First-principles data

Compound & Symmetry & System & Method & Calculated electronic band gap [eV] & experiment \\
\hline
C4H8N2O2Se & P-1 & uniaxial strain ε = +3% along [010] & HSE06+D3 & 3.46 & - \\
PtFe6Ni7 & P4/mmm & at 1.5 GPa & r²SCAN & 0.00 & - \\
CuNCO & Cmcm & - & DD-r²SCANH+SOC & 3.57 & - \\
Bi2OS2 & P4/nmm & at 8 GPa & DD-r²SCANH & 1.05 & Bi2OS2 (tetragonal layered, CeOBiS2 type, P4/nmm) at ambient pressure: band gap 0.99 eV (powder, diffuse reflectance) \\
sulfur & P42/mnm & pressurized to 4 GPa & optB88-vdW & 0.00 & S (Fddd) at ambient pressure: band gap 2.5 eV \\
VTi2Si2C5 & P3m1 & under biaxial strain of -1.5% in the (11-20) plane & GGA-PBEsol & 0.00 & - \\
Hf3Co2Ag3 intermetallic & P-62m & - & HSE & 0.00 & - \\
PbCdSe2 (lead cadmium selenide) & Pmc21 & - & HSE & 2.03 & - \\
Pt5Al7 intermetallic & Amm2 & - & HSE & 0.00 & - \\
SrSbAsO6 & P-31m & - & mBJ & 4.64 & - \\
Ta3NbO6 (tantalum niobium oxide) & P-1 & +2.4% strain along [100], no Poisson relaxation & HSE & 0.91 & - \\
Ti3SiC & Cmcm & - & HSE & 0.00 & - \\